{"formula": "Mn5Al", "sg": "Cmmm", "xc": "PBEsol", "longitudinal speed of sound in a polycrystal [km/s]": 6.751, "transverse speed of sound in a polycrystal [km/s]": 3.615, "elastic Debye temperature [K]": 539.6}
{"formula": "Ru2CoPt4Cu", "sg": "P4/mmm", "xc": "PBEsol", "longitudinal speed of sound in a polycrystal [km/s]": 5.042, "transverse speed of sound in a polycrystal [km/s]": 2.656, "elastic Debye temperature [K]": 369.4}
{"formula": "Mn3Ga2Si", "sg": "Cmmm", "case": "same cell size and shape as Mn3Al2Si", "xc": "r2SCAN", "longitudinal speed of sound in a polycrystal [km/s]": 5.730, "transverse speed of sound in a polycrystal [km/s]": 3.276, "elastic Debye temperature [K]": 464.4}
{"formula": "LiInSi", "sg": "F-43m", "xc": "PBEsol", "longitudinal speed of sound in a polycrystal [km/s]": 5.191, "transverse speed of sound in a polycrystal [km/s]": 3.204, "elastic Debye temperature [K]": 388.8}
{"formula": "FeCoPt", "sg": "Pnma", "xc": "PBEsol", "longitudinal speed of sound in a polycrystal [km/s]": 4.838, "transverse speed of sound in a polycrystal [km/s]": 2.263, "elastic Debye temperature [K]": 327.4}
{"formula": "Laves phase RbBi2", "lab value": "Debye temperature = 127 K (single crystal, calorimetric, low-temperature specific heat)", "xc": "MACE-MPA-0 (machine-learned potential)", "longitudinal speed of sound in a polycrystal [km/s]": 2.380, "transverse speed of sound in a polycrystal [km/s]": 1.121, "elastic Debye temperature [K]": 111.6}
{"formula": "MgNi2Al", "sg": "Fm-3m", "xc": "r2SCAN", "longitudinal speed of sound in a polycrystal [km/s]": 6.230, "transverse speed of sound in a polycrystal [km/s]": 3.286, "elastic Debye temperature [K]": 470.8}
{"formula": "Cr4CoRh", "sg": "F-43m", "xc": "SevenNet-l3i5 (machine-learned potential)", "longitudinal speed of sound in a polycrystal [km/s]": 6.097, "transverse speed of sound in a polycrystal [km/s]": 3.065, "elastic Debye temperature [K]": 442.2}
{"formula": "Ag12In3Sn", "sg": "Im-3m", "xc": "PET-OMAD-S (machine-learned potential)", "longitudinal speed of sound in a polycrystal [km/s]": 3.493, "transverse speed of sound in a polycrystal [km/s]": 1.379, "elastic Debye temperature [K]": 177.8}
{"formula": "Cu3IrGa8", "sg": "Pm-3m", "xc": "PBEsol", "longitudinal speed of sound in a polycrystal [km/s]": 4.183, "transverse speed of sound in a polycrystal [km/s]": 1.961, "elastic Debye temperature [K]": 260.6}
{"formula": "K4HF3", "sg": "Pm-3m", "xc": "PET-MAD-S 1.6 (machine-learned potential)", "longitudinal speed of sound in a polycrystal [km/s]": 4.857, "transverse speed of sound in a polycrystal [km/s]": 2.868, "elastic Debye temperature [K]": 352.0}
{"formula": "InZrCu4", "sg": "F-43m", "xc": "PET-OMAD-S (machine-learned potential)", "longitudinal speed of sound in a polycrystal [km/s]": 4.418, "transverse speed of sound in a polycrystal [km/s]": 1.969, "elastic Debye temperature [K]": 272.6}
{"formula": "Hf4Ru8SnGe3", "sg": "Pm-3m", "xc": "PET-OMat-S (machine-learned potential)", "longitudinal speed of sound in a polycrystal [km/s]": 5.257, "transverse speed of sound in a polycrystal [km/s]": 2.876, "elastic Debye temperature [K]": 381.8}
{"formula": "Ba2RuZnO6", "sg": "Fm-3m", "xc": "PBEsol", "remark": "not the ground state", "longitudinal speed of sound in a polycrystal [km/s]": 5.679, "transverse speed of sound in a polycrystal [km/s]": 2.978, "elastic Debye temperature [K]": 423.2}
{"formula": "Rh7Zn", "sg": "Fm-3m", "xc": "PET-OMat-S (machine-learned potential)", "longitudinal speed of sound in a polycrystal [km/s]": 5.753, "transverse speed of sound in a polycrystal [km/s]": 3.199, "elastic Debye temperature [K]": 440.1}
{"formula": "Sr2TiNbO6", "sg": "Fm-3m", "xc": "PET-OMat-S (machine-learned potential)", "longitudinal speed of sound in a polycrystal [km/s]": 7.346, "transverse speed of sound in a polycrystal [km/s]": 4.101, "elastic Debye temperature [K]": 578.3}